DFT results

Crystal & Space group & Functional & C44 [GPa] & Poisson's ratio (Voigt–Reuss–Hill average) & Polycrystalline longitudinal sound velocity [km s⁻¹] & Speed of sound (shear waves, polycrystal) [km s⁻¹] & θD from the mean sound velocity [K] & measured \\
\hline
intermetallic PdSn2 & Fm-3m & DFT-LDA & 21.90 & 0.391 & 3.913 & 1.654 & 199.4 & PdSn2 (tetragonal, I41/acd): Debye temperature 172.2 K (calorimetric, low-temperature heat capacity) \\